Calculations on B11 AuTi with GGA-PBEsol yield a resistivity from phonons at 300 K (in the basal plane) of 12.54 μΩ cm, a resistivity from phonons at 300 K (along c) of 29.82 μΩ cm, an electron-phonon coupling constant λ of 0.230 and an electrons' mean free path at 300 K of 9.111 nm.
With GGA-PBEsol, we obtain for diyttrium carbide [R-3m, #166] (+1.5% biaxial strain parallel to (0001)) a resistivity from phonons at 300 K (in the basal plane) of 45.42 μΩ cm, a resistivity from phonons at 300 K (along c) of 129.9 μΩ cm, an electron-phonon coupling constant λ of 0.285 and an electrons' mean free path at 300 K of 3.608 nm. Measurements on unstrained Y2C (R-3m) find a resistivity of 446 μΩ cm (293 K) and a resistivity of 217 μΩ cm (polycrystal, 300 K).